First-principles data

Q: What does rVV10 give for trigonal WTi<sub>3</sub>Se<sub>5</sub>Te<sub>3</sub> (P3m1)?
A: The ΔH<sub>f</sub> is -0.64 eV/atom.

Q: What does GGA-PBE give for monoclinic VCrSe<sub>2</sub> (C2/m) ((001) biaxial strain, ε = +1%)?
A: The N(E) within ~0.4 eV of E<sub>F</sub> is 0.625 states/eV per atom, the maximum local spin moment is 3.415 μB, the strain energy is 0.959 meV atom⁻¹ and the average in-plane stress (σ<sub>xx</sub> + σ<sub>yy</sub>)/2 (tensile > 0) is 0.934 GPa.

As measured, unstrained NiBr2 (R-3m) has a volume of 24.21 Å³/atom (diffraction).
Q: What does vdW-DF-C09 give for rhombohedral NiBr<sub>2</sub> (R-3m) ((0001) biaxial strain, ε = +2.4%)?
A: The volume per atom is 23.0 Å³/atom.

Q: What does GGA-PBE give for trigonal Al<sub>6</sub>N<sub>5</sub>P (P3m1) (ε<sub>biax</sub> = +2% in the (0001) plane, all other strains zero)?
A: The N(E) within ~0.4 eV of E<sub>F</sub> is 0.051 states/eV per atom.